optB88-vdW run on InGa4AlP6 (space group No. 146), Pb_Ga (site 1 of 2), site fraction 1/8 (remark: doubtful) finished: total spin moment per cell = 0.250 Bohr magnetons, largest on-site spin moment = 0.027 Bohr magnetons
PET-OMat-S (machine-learned potential) run on WMo (space group No. 67) finished: volume = 16.0 Å3/atom
AM05+U run on cubic CaTiO3 (space group No. 221) finished: G_H = 108.8 GPa, aggregate Young's modulus Y (VRH) = 271.9 GPa, elastic constant C11 = 354.8 GPa, elastic constant C12 = 94.21 GPa, elastic constant C44 = 96.45 GPa [observed: CaTiO3 (Pnma): shear modulus = 106 GPa (ultrasonic interferometry)]
LDA run on Ge3Sn2SiN8 (space group No. 6) finished: electron band mass = 0.27 m₀
PET-MAD-S 1.6 (machine-learned potential) run on PbCdF4 (space group No. 166) finished: elastic constant C44 = 34.74 GPa, VRH Poisson's ratio = 0.380
LAK run on BiSb3Se4Te2, ultrathin sheet (remark: doubtful) finished: VBM depth below vacuum = 6.01 eV
PBEsol run on Ni3Bi4 (space group C2/m), (001) surface, 5.4 Å film finished: WF = 3.96 eV
PBEsol run on MnSn2 (space group No. 140) finished: cell parameter a = 6.495 Å, unit cell dimension c = 5.317 Å, mass density = 8.658 g/cm3, mean nearest-neighbour distance = 2.731 Å, minimum nearest-neighbour distance = 2.659 Å [observed: a = 6.65, c = 5.43 Å (CuAl2 type (C16))]
rev-vdW-DF2 run on AuCuSn2 (10-10) surface (space group No. 164), 7.5-Å-thick slab (remark: doubtful: it includes the strain energy of another functional's geometry) finished: surface energy per unit area = 0.84 J/m2
PBE+D3 run on β-Si3N4, O_i (q = 0), 28-atom supercell, Si-rich conditions (remark: doubtful: it includes the strain energy of another functional's geometry) finished: formation energy E_f = 2.36 eV
PBEsol+D3(BJ) run on In2GaAl3P3As3 (space group Cm), (010) surface, 12.1 Å film finished: VBM depth below vacuum = 5.25 eV
PBEsol+D3 run on Cd3S2Se (space group No. 156) finished: calculated largest E_g near the Fermi energy = 0.765 eV, calculated energy gap between occupied and unoccupied states = 0.765 eV
PBEsol run on ZrTiPd2Sn2 (space group P-4m2) finished: cell parameter a = 4.401 Å, unit cell dimension c = 6.227 Å
r²SCAN+D3(BJ) run on GeSSe (space group No. 156), ultrathin sheet, 1L finished: cleavage energy E_cl = 0.31 J/m2
LDA run on Mo2S3Te (space group P3m1) finished: calculated largest E_g near the Fermi energy = 0.262 eV, calculated energy gap between occupied and unoccupied states = 0.262 eV
LDA run on Sn2GeSi7 (space group No. 8), B_Si (site 4 of 7), 7.14% B doping finished: calculated largest E_g near the Fermi energy = 0.248 eV, calculated energy gap between occupied and unoccupied states = 0.000 eV